Calculated properties

| formula | space group | system | theory | result | measured |
|---|---|---|---|---|---|
| YAlO3 | Pnma | - | r²SCAN | bulk modulus B$_{0}$ 210 GPa | bulk modulus 192 GPa (isothermal equation of state from diffraction to 8.8 GPa) |
| WC-type NbN | P$\bar{6}$m2 | - | the RPA on formation and cohesion (on PBEsol's orbitals) | random-phase-approximation (RPA) formation energy -1.21 eV per atom | NbN (ε, hexagonal, P63/mmc): formation enthalpy -236.6 kJ/mol, or -1.226 eV/atom |
| FeTiF8 | Cmmm | - | r²SCAN+U+rVV10 | total magnetic moment per atom 0.00 μB per atom | - |
| SBr$_{2}$ | Fdd2 | - | r²SCAN+rVV10 | calculated energy gap 1.59 eV | - |
| Cs$_{2}$MnMoF$_{6}$ | P2/c | - | r²SCAN+U | cell volume per atom 20.2 A^3/atom | - |
| Cs$_{2}$PdPb$_{5}$ | Cmcm | - | r²SCAN+rVV10 | cell volume per atom 41.4 A^3/atom | - |
| NaBa3N | P63/mmc | - | PBE | theoretical density 3.44 g/cm³; energy above the convex hull of competing phases -28 meV/atom; cohesive energy (E$_{coh}$) 2.71 eV per atom; DOS at the Fermi level 0.77 per eV per atom | - |
| Re$_{2}$NiP | I$\bar{4}$ | - | r²SCAN | total magnetic moment per atom 0.00 μB per atom | - |
| NaMnO$_{2}$ | Cm | - | r²SCAN+U | theoretical density 4.17 g/cm³; energy above the convex hull of competing phases 47 meV/atom | NaMnO2 (β, Pmmn): density 4.2 g/cm³ |
| CaRhIrAs$_{2}$ | I$\bar{4}$m2 | - | r²SCAN | theoretical density 8.58 g/cm³; cohesive energy (E$_{coh}$) 4.82 eV per atom; DOS at the Fermi level 0.38 per eV per atom | - |
| RbNbO$_{2}$S | P4mm | - | r²SCAN+rVV10 | heat of formation -2.20 eV per atom | - |
| PbGeF$_{6}$ | R$\bar{3}$ | gap: HSE06 | the Bethe-Salpeter equation (on r²SCAN's bands, from HSE06's gap) | excitation energy of the lowest bright exciton (using the HSE06 band gap) 6.25 eV | - |
| MnAs$_{8}$Te | P2$_{1}$/m | - | r²SCAN | heat of formation -0.09 eV per atom | - |
| YCuGe | P$\bar{6}$m2 | - | r²SCAN | total magnetic moment per atom 0.00 μB per atom | - |
| Sr$_{3}$Ag$_{2}$Zn$_{4}$Ga$_{6}$ | I4/mmm | - | r²SCAN | cell volume per atom 20.7 A^3/atom | - |
| Li$_{5}$CSe$_{2}$ | I4/m | - | r²SCAN | calculated energy gap 3.75 eV | - |
| PtSbI | P4$_{2}$/mmc | - | r²SCAN+rVV10 | bulk modulus B$_{0}$ 40 GPa | - |
| LiNbO3-type FeScO$_{3}$ | - | - | r²SCAN+U+rVV10 | theoretical density 4.57 g/cm³; energy above the convex hull of competing phases 30 meV/atom | - |
| Cs$_{4}$RaU$_{3}$O$_{12}$ | Fmm2 | - | r²SCAN | calculated minimum direct band gap 2.11 eV | - |
| Co9H | I4/mmm | double counting: fixed, kelvin: 600 | PBEsol+DMFT at 600 K with a fixed double counting | relative DMFT spectral weight of the magnetic ions at the poorer gap edge (taken as 0 for no gap or a gap set by a wide band) 0.0 % | - |
| Cs2Co2O5 | Aea2 | - | r²SCAN+U | cell volume per atom 21.5 A^3/atom | - |
| CsYZn$_{3}$Se$_{5}$ | R3m | - | r²SCAN+rVV10 | calculated minimum direct band gap 2.06 eV | - |
| GdSn$_{3}$N$_{5}$ | Cmcm | - | PBE | maximum local magnetic moment 6.79 Bohr magnetons; magnetisation μ$_{0M}$ 0.00 T; energy gain of the FM state over the most stable alternative spin configuration -3 meV per magnetic atom | - |
| Cs$_{6}$TlTe$_{2}$ | R$\bar{3}$m | - | PBE | cell volume per atom 62.0 A^3/atom | - |
| CsAlO$_{2}$ | Fd$\bar{3}$m | - | r²SCAN | theoretical density 4.75 g/cm³; energy above the convex hull of competing phases -175 meV/atom; cohesive energy (E$_{coh}$) 5.26 eV per atom | - |
| C15 Laves phase CeIr$_{2}$ | - | - | PBE | theoretical density 15.73 g/cm³; energy above the convex hull of competing phases -103 meV/atom; cohesive energy (E$_{coh}$) 7.12 eV per atom; DOS at the Fermi level 1.82 per eV per atom | - |
| U$_{2}$Pt$_{2}$In | P4/mbm | nonmagnetic calculation | r²SCAN | cell volume per atom 21.5 A^3/atom | - |
| ScTi$_{3}$O$_{6}$ | I2$_{1}$3 | - | r²SCAN+U+rVV10 | maximum local magnetic moment 0.73 Bohr magnetons; magnetisation μ$_{0M}$ 0.31 T; energy gain of the FM state over the most stable alternative spin configuration 7 meV per magnetic atom | - |
| W$_{2}$FeB$_{2}$ | Immm | - | r²SCAN | theoretical density 14.30 g/cm³; energy above the convex hull of competing phases 16 meV/atom; cohesive energy (E$_{coh}$) 6.96 eV per atom; DOS at the Fermi level 0.41 per eV per atom | - |
| Ta$_{2}$Ru$_{5}$AlB$_{2}$ | P4/mbm | - | PBE | theoretical density 11.79 g/cm³; cohesive energy (E$_{coh}$) 7.19 eV per atom; DOS at the Fermi level 0.46 per eV per atom | - |
| KEuCl$_{3}$ | R$\bar{3}$ | - | r²SCAN+rVV10 | modulus of elasticity in shear 6 GPa; tensile modulus 16 GPa | - |
| D0a NbNi$_{3}$ | - | - | PBE | theoretical density 9.01 g/cm³; energy above the convex hull of competing phases -117 meV/atom; cohesive energy (E$_{coh}$) 5.63 eV per atom; DOS at the Fermi level 0.69 per eV per atom | - |